{"formula": "Zr3AlN", "case": "film with its surfaces parallel to the (110) planes, about 10 Å thick, with Zn for the outermost Al", "xc": "GGA-PBEsol", "average distance from each atom to its closest neighbor [Å]": 2.303, "vertical distance between the top and bottom atoms [Å]": 8.316, "distance from a substituted site to the nearest host atom in the film [Å]": 2.768}
{"formula": "Ca5VO6", "sg": "No. 12", "case": "neutral missing Ca atom (Va_{Ca}) (site 2 of 3), 36-atom cell", "xc": "r²SCAN+D3(BJ)", "remark": "not the ground state", "cell spin magnetic moment [μB]": 7, "highest spin moment of any atom [μB]": 2.408}
{"formula": "SrLaAuSTe2", "sg": "No. 63", "case": "neutral La-on-Au antisite (La_{Au}), 36-atom cell", "xc": "HSE", "remark": "doubtful: the moment doesn't fit the electron count, so bands are partly filled on this k-mesh", "computed maximum bandgap in the neighbourhood of the Fermi energy [eV]": 1.146, "computed E_gap (HOMO-LUMO) [eV]": 0.000, "cell spin magnetic moment [μB]": 1.75, "highest spin moment of any atom [μB]": 0.327}
{"formula": "Hf2PdCu2", "sg": "No. 127", "xc": "GGA-PBEsol", "c33 [GPa]": 215.9, "c44 [GPa]": 71.18, "Poisson's ratio (Hill)": 0.333, "longitudinal wave speed c_L in a polycrystal [km/s]": 4.436, "polycrystalline shear wave velocity [km/s]": 2.219, "Debye temperature derived from elastic moduli [K]": 294.4}
{"formula": "RuCoNi2", "sg": "P-6m2", "case": "(11-20) surface, 5.1 Å film", "xc": "BEEF-vdW", "work function φ [eV]": 4.7}
{"formula": "MgV2O4", "sg": "No. 141", "case": "Nb on the vanadium site (Nb_{V}), 1 in 8", "xc": "HSE", "remark": "doubtful: it includes the strain energy of another functional's geometry", "ΔE_sub [eV]": 1.4}
{"formula": "Y2TaNbO8", "sg": "No. 1", "case": "N on the O site (N_{O}) (site 3 of 8), 1 in 24", "xc": "r²SCAN", "cell spin magnetic moment [μB]": 1, "highest spin moment of any atom [μB]": 0.650}
{"formula": "Mg4RhNi", "sg": "No. 123", "case": "(110) slab, 6.6 Å film", "xc": "r²SCAN", "remark": "doubtful", "electronic density of states near the Fermi level (within about 0.2 eV) [states/eV per atom]": 0.579}
{"formula": "Ga5PAs4", "sg": "I-4m2", "xc": "WC", "average electron effective mass [m_e]": 0.04}
{"formula": "ZrTiSi2O8", "sg": "No. 8", "case": "Hf on the Ti site (Hf_{Ti}), 1 in 4", "xc": "PBEsol+DMFT", "largest lasting magnetic moment of any d shell in the paramagnetic regime [μB]": 0.043, "max. d-shell μ_inst [μB]": 1.177}
{"formula": "ordered BeS0.5Se0.5", "sg": "No. 115", "case": "As on the S site (As_{S}), 25% As", "xc": "r²SCAN+D3(BJ)", "remark": "doubtful", "cell spin magnetic moment [μB]": 0.376, "highest spin moment of any atom [μB]": 0.102}
{"formula": "Cd7ZnS2Se6", "sg": "No. 6", "case": "neutral missing S atom (V_{S}) (next to 4 Cd), 32-atom cell, from the pure elements", "xc": "r²SCAN", "formation enthalpy [eV]": 3.0}
{"formula": "Cd3Se2Te", "sg": "No. 43", "case": "(010) slab, 13.2 Å film", "xc": "r²SCAN", "computed bandgap [eV]": 1.6}
{"formula": "Hf2RhAl3", "sg": "R-3m", "case": "Au substituting for Rh, 1 in 4", "xc": "PBEsol+DMFT", "largest lasting magnetic moment of any d shell in the paramagnetic regime [μB]": 0.066, "max. d-shell μ_inst [μB]": 1.180}
{"formula": "LiCuAl2Se4", "sg": "No. 82", "case": "neutral missing Li atom (V_{Li}), 64-atom cell, from the pure elements", "xc": "r²SCAN+D3(BJ)", "remark": "doubtful: it includes the strain energy of another functional's geometry", "formation enthalpy [eV]": 3.0}
{"formula": "MgBe2P2", "sg": "P-3m1", "case": "(11-20) surface, 10.9 Å film", "xc": "HSE", "computed bandgap [eV]": 1.6}
{"formula": "Ni5Sn", "sg": "Cmmm", "case": "(100) surface, 3.7 Å film", "xc": "HSE", "electronic density of states near the Fermi level (within about 0.2 eV) [states/eV per atom]": 0.262, "spin polarization P close to the Fermi level [%]": 32.04, "highest spin moment of any atom [μB]": 1.001}
{"formula": "Pt5Ni4Cu", "sg": "No. 123", "case": "(110) slab, 5.7 Å film", "xc": "EAM (force field)", "surface energy σ [J/m²]": 2.5}
{"formula": "BaMg2AgSi", "sg": "I4mm", "case": "neutral Si-on-Ag antisite, 25-atom cell", "xc": "HSE", "electronic density of states near the Fermi level (within about 0.4 eV) [states/eV per atom]": 0.320}
{"formula": "Ge6TeSe5", "sg": "No. 8", "xc": "HSE06@PBE", "computed maximum bandgap in the neighbourhood of the Fermi energy [eV]": 0.692, "computed E_gap (HOMO-LUMO) [eV]": 0.692}
{"formula": "LiNbO3-type ZnTiO3", "sg": "R3c", "case": "Pt substituting for Zn, 1 in 8", "xc": "vdW-DF-cx", "remark": "doubtful: it includes the strain energy of another functional's geometry", "ΔE_sub [eV]": 4.2}
{"formula": "hafnium germanate", "sg": "No. 125", "xc": "r²SCAN", "mean atomic volume [Å³ per atom]": 10, "experimental value": "HfGeO4 (I41/a): volume = 10.34 Å³/atom (diffraction)"}
{"formula": "RbNa2Bi", "sg": "No. 225", "case": "(110) slab, 16.9 Å film", "xc": "DFT-LDA", "work function φ [eV]": 3.0}
{"formula": "Ti2Rh6B", "sg": "No. 225", "case": "neutral B-on-Rh antisite (B_{Rh}), 36-atom cell, from the pure elements", "xc": "MACE-MPA-0 (machine-learned potential)", "formation enthalpy [eV]": 1.1}